Compound & Space group & Method & Volume [Å³/atom] & experimental value \\
\hline
AgBiO2 & P21/m & r²SCAN & 17.9 & - \\
LiSi & P4/mmm & r²SCAN & 13.7 & LiSi (I41/a): volume = 15.70 Å³/atom (293 K, diffraction) \\